According to r2SCAN, hexagonal Nb₄AlGeC₂ (P6̄m2, #187) has an average volume per atom of 14.5 Å³/atom.

According to r2SCAN, Zr2TiSnO8 (P2) has a calculated density of 5.60 g cm⁻³, an energy above the lowest-energy combination of other phases of 52 meV/atom and a cohesive energy (E_coh) of 6.62 eV atom⁻¹.

Experiment gives BiNbO4 (P-1) a band gap of 3.36 eV (powder, diffuse reflectance). According to G0W0 from r²SCAN, triclinic BiNbO₄ (start: r²SCAN) has a min. Eg^dir (G0W0, r2SCAN start) of 4.17 eV and a smallest vertical gap minus band gap by single-shot GW on r2SCAN orbitals of 0.02 eV.

At the r²SCANh level, rhombohedral In₈Al₂₄SbP₃₁ (R3m, #160) shows a net magnetization of 0.00 Bohr magnetons per atom.

According to the study of a defect (r²SCAN, against HSE06's band edges), Zr_Y in rhombohedral yttrium bismuth oxide Y₃BiO₆ (R3̄, #148) has an E_f(defect) at EF = (EV + EC)/2 for the most favorable chemical potentials of 1.28 eV.

According to DD-r²SCANH with spin-orbit coupling, monoclinic SrBiO₃ has a computed energy band gap of 1.31 eV.

At the r2SCAN level, orthorhombic Ce-Ni-Pb compound CeNiPb (Pnma, #62) shows an average volume per atom of 22.7 Å³/atom.

At the r2SCAN level, LiPtIn (P-6m2) shows a calculated density of 10.96 g cm⁻³, an energy above the lowest-energy combination of other phases of 65 meV/atom, a cohesive energy (E_coh) of 3.80 eV atom⁻¹ and a density of states at the Fermi level of 0.23 per eV per atom.